| Compound | Space group | Case | Method | Remark | E_vac − E_VBM [eV] | experiment |
|---|---|---|---|---|---|---|
| MgLa2IrO6 | P21/c | (010) surface, 11.2 Å film | HISS | doubtful: this k-mesh is coarse for a metal | 5.96 | - |
| SrMg2F6 | P-31m | (11-20) surface, 10.5 Å film | HSEsol | - | 9.96 | - |
| (010) Mn2HfWO8 surface | Cmmm | 3.5 Å film | DFT (PBEsol) | not the ground state | 7.04 | - |
| (101) MgIn2Po4 surface | I-42m | 5.7 Å film | DFT (PBEsol) | - | 5.20 | - |
| Tl2PtCl4Br2 | I4/mmm | (101) surface, 11.4 Å film | HSE06 hybrid DFT | - | 7.39 | - |
| (010) InAl3As3Sb surface | Cm | 6.3 Å film | HISS | - | 5.84 | - |
| (100) CdHg2Zn2Se5 surface | Imm2 | 8.3 Å film | HISS | - | 6.18 | - |
| CaCdI4 | C2/m | sheet, 2 layers | rVV10 | - | 6.60 | - |
| (010) CaMg2S3 surface | Immm | 13.5 Å film | r2SCAN meta-GGA | - | 5.43 | - |
| (111) Na2PdH6 surface | Fm-3m | 4.2 Å film | DFT (PBEsol) | - | 5.61 | - |
| (010) In2SnMoO8 surface | Cmmm | 10.4 Å film | WC | - | 6.99 | - |
| (11-20) SrCuBi surface | R3m | 6.9 Å film | DFT (PBEsol) | - | 3.28 | - |
| (010) CuHgInTe3 surface | Cm | 4.4 Å film | HISS | - | 5.56 | - |
| (11-20) Mg2CdZnSe4 surface | P3m1 | 4.2 Å film | DFT (PBEsol) | - | 6.17 | - |
| (010) Ta2VO6 surface | C2/m | 7.4 Å film | r2SCAN meta-GGA | - | 3.18 | - |
| ZnSe | P42/mnm | (100) surface, 10.3 Å film | HSE06 hybrid DFT | - | 6.40 | ZnSe (F-43m): ionisation energy 6.82 eV (vacuum-cleaved surface) |
| (010) RbSr2TaO5 surface | Immm | 12.5 Å film | r2SCAN meta-GGA | - | 5.03 | - |
| InSiTe3 | - | sheet | HSEsol | - | 5.72 | - |
| Sc3GaN4 | C2/m | (010) surface, 6.2 Å film | r2SCAN+rVV10+SOC | - | 4.08 | - |
| WMoS2Te2 | - | Se_{S} center (next to 1 Mo and 2 W) in a sheet, 1 in 12 | HISS | doubtful | 4.91 | - |
| (010) CsLiCdO2 surface | P-1 | 5.6 Å film | HSEsol | - | 4.39 | - |
| In4AlN3P2 | R3m | (11-20) surface, 3.7 Å film | DFT (PBEsol) | - | 5.27 | - |
| ceria (CeO2) | Fm-3m | (311) surface, 9.8 Å film | r2SCAN+D4 | - | 5.47 | CeO2 (Fm-3m): ionisation energy 7.55 eV (film, (111) face, photoelectron spectroscopy) |
| (100) LiCdPSe4 surface | I-4 | 9.3 Å film | MGGAC | - | 6.52 | - |
| HfGeO4 | P21212 | (001) surface, 11.0 Å film | r2SCAN meta-GGA | - | 4.40 | - |
| BiGaSe3 | P21/m | (010) surface, 11.7 Å film | DFT-LDA | doubtful: the cells may differ in a second way, such as a distortion that only some of them made, so their differences needn't come from the stated change | 5.53 | - |
| (110) HgZnSSe surface | P2221 | 8.1 Å film | DFT (PBEsol) | - | 5.66 | - |
| (100) PbO2 surface | C2/m | 7.8 Å film | DFT (PBEsol) | - | 7.62 | - |
| (100) GaAl4P4As surface | Imm2 | 7.8 Å film | HSE06 hybrid DFT | - | 6.11 | - |
| K2MoO2S2 | C2/c | (001) surface, 8.2 Å film | r2SCAN+rVV10 | - | 6.05 | - |
| Ga2SeS | Imm2 | sheet, 1 layer | vdW-DF2 | - | 6.18 | - |
| (11-20) CaPb2Te3 surface | P-3m1 | 11.3 Å film | r2SCAN+SOC | - | 4.59 | - |